DFT results

rVV10 gives alpha-germanium telluride a cell volume per atom of 29 A^3/atom. Experimentally, GeTe (Fm-3m) has a volume of 27.27 Å³/atom (diffraction).

PBEsol+U predicts that tetragonal Mn₃Ti₂Gd (space group P4/mmm, no. 123) (remark: not the ground state) has a density of states within about 0.2 eV of the Fermi energy of 0.946 states/eV per atom, a spin polarization near E_F of -51.40 % and a largest local spin magnetic moment μ_spin of 6.913 μB.

PET-OMAD-S (machine-learned potential) predicts that trigonal MgCd₅S₄Se₂ (space group P3̄m1, no. 164) has a Hill-averaged shear modulus G_H of 34.95 GPa, a VRH Young's modulus of 90.51 GPa, an elastic stiffness constant C11 of 117.7 GPa, an elastic stiffness constant C12 of 48.74 GPa, an elastic stiffness constant C13 of 53.26 GPa and an elastic stiffness constant C33 of 116.7 GPa.

rVV10 predicts that trigonal Sn₂S₂SeTe (space group P3m1, no. 156) (ε_[11̄00] = +1%, uniaxial) has a calculated E_gap of 0.0 eV.

BLYP gives trigonal Mg₆SeO₅ (space group P31m, no. 157) a cell volume per atom of 15 A^3/atom.

PBEsol predicts that rhombohedral Ga₃YO₆ (space group R3, no. 146) has a Hill-averaged shear modulus G_H of 70.40 GPa, a VRH Young's modulus of 186.7 GPa, a max. Γ phonon freq. (computed cell) of 657.0 cm⁻¹, a mixing energy relative to Ga₂O₃ and Y₂O₃ in the R3̄c structure of 43.71 meV/atom, a VRH Poisson's ratio of 0.326 and a longitudinal wave speed c_L in a polycrystal of 6.675 km/s.

r2SCAN+D3(BJ)-ATM gives tetragonal Rh₂MgCaN₂ (space group P4/mmm, no. 123) a density of states within about 0.4 eV of the Fermi energy of 0.470 states/eV per atom.

PBEsol predicts that GeSiCSn (space group R3m) (remark: without LO-TO splitting) has a highest Γ-point phonon frequency of 715 cm⁻¹.